InGaAl₅Sb₇ (space group R3m, No. 160) / PBEsol / formation energy: -0.10 eV/atom
CdPO₂F (space group P2₁/m, No. 11) / DD-r2SCANH / computed smallest direct gap: 3.975 eV
RbHg₂ScTe₄ (space group I222, No. 23) / LDA / volume: 34.9 Å³/atom
TaMnRhPt (space group Pmmm, No. 47), spins parallel / PBEsol+SOC / computed band gap: 0.00 eV
Ta₂Mo₅ (space group R3̄m, No. 166) / PBEsol (remark: without LO-TO splitting) / highest zone-center phonon: 245 cm-1
VTi₂Si₃C₆ (space group P3m1, No. 156), +2% uniaxial strain along [11-20] / HSE06 / density of states within about 0.4 eV of the Fermi level: 0.179 states/eV per atom
A15 V3Sn (space group Pm-3n), -1% biaxial strain in the (111) plane / CHGNet 0.3.0 (machine-learned potential) / volume: 15.2 Å³/atom [experimental value: unstrained V3Sn (Pm-3n): volume = 15.35 Å³/atom (diffraction)]
BaLaTi₂O₅ (space group P4/mmm, No. 123) / PBEsol / bulk modulus: 163 GPa
HfSn₂SSe₅ (space group P3m1, No. 156), +1.5% uniaxial strain along [1-100] / r2SCAN+rVV10 / volume: 25.8 Å³/atom
Zr₃PO (space group R3, No. 146), R3 order with 62% unlike pairs / r2SCAN / volume: 17.5 Å³/atom
Nb₇Sn (space group I4/mmm, No. 139), +2.4% biaxial strain in the (110) plane / MACE-MPA-0 (machine-learned potential) / volume: 18.9 Å³/atom
Sr₂TeSeV₄O₁₆ (space group C2/m, No. 12), at 1.5 GPa / SevenNet-0 (machine-learned potential) / volume: 15.3 Å³/atom
Sr₃Al₃Si₂SbO₁₄ (space group P321, No. 150) / HSE06 / computed smallest direct gap: 6.070 eV
Hf₂Nb₃WN₆ (space group Amm2, No. 38) / SevenNet-0 (machine-learned potential) / volume: 11.1 Å³/atom
LaCeCu2Sn2 (space group P-6m2) / r2SCAN / magnetic moment: 0.18 μB/atom
CdAl₂O₄ (space group Imma, No. 74) / PBEsol (remark: without LO-TO splitting) / highest zone-center phonon: 713 cm-1
BiO₂ (space group C2/c, No. 15), +3% biaxial strain in the (100) plane / MACE-MPA-0 (machine-learned potential) / volume: 16.7 Å³/atom [experimental value: unstrained BiO2 (C2/c): volume = 13.98 Å³/atom (diffraction)]
HfTi₃C₂N₂ (space group Pmmm, No. 47) / MACE-MPA-0 (machine-learned potential) / shear modulus (Hill average): 200.1 GPa / Young's modulus (Hill average): 485.0 GPa / Poisson's ratio (Hill average): 0.212 / longitudinal speed of sound in a polycrystal: 8.588 km/s / transverse speed of sound in a polycrystal: 5.192 km/s / elastic Debye temperature: 781.3 K
Hg₃HfSe₂Br₆ (space group P2₁/c, No. 14) / HSE06 / density: 6.110 g/cm³ / mean distance to the nearest neighbour: 2.573 Å / lattice constant a: 7.184 Å / lattice constant b: 7.825 Å / lattice constant c: 13.71 Å / β of the conventional cell: 90.44 °
In₃AlP₂Sb₂ (space group P3m1, No. 156), +1% biaxial strain in the (10-10) plane / r2SCAN / lattice constant c: 14.46 Å / density: 4.820 g/cm³ / mean distance to the nearest neighbour: 2.598 Å / shortest distance from In to its first shell of neighbours: 2.579 Å / longest distance from In to its first shell of neighbours: 2.855 Å / strain normal to the (10-10) plane: -0.824 %
Ni₂PdCuIn₂ (space group P3m1, No. 156) / MACE-MPA-0 (machine-learned potential) / formation energy: -0.17 eV/atom
HfTa₂S₂Se₄ (space group P3m1, No. 156) / optB88-vdW (remark: doubtful: it includes the strain energy of another functional's geometry) / formation energy: -1.11 eV/atom
Nb₃TiB₂Sn₂ (space group P3m1, No. 156), on the lattice of Nb3TiC2Sn2 / r2SCAN / elastic constant C33: 314.2 GPa / elastic constant C44: 137.5 GPa / Poisson's ratio (Hill average): 0.268 / longitudinal speed of sound in a polycrystal: 6.328 km/s / transverse speed of sound in a polycrystal: 3.562 km/s / elastic Debye temperature: 471.4 K
Cs₂NaCoC₆N₆ (space group Fm3̄m, No. 225), +1.2% biaxial strain in the (001) plane / PBEsol (remark: doubtful) / hole mass (harmonic mean over directions): 4.638 m_e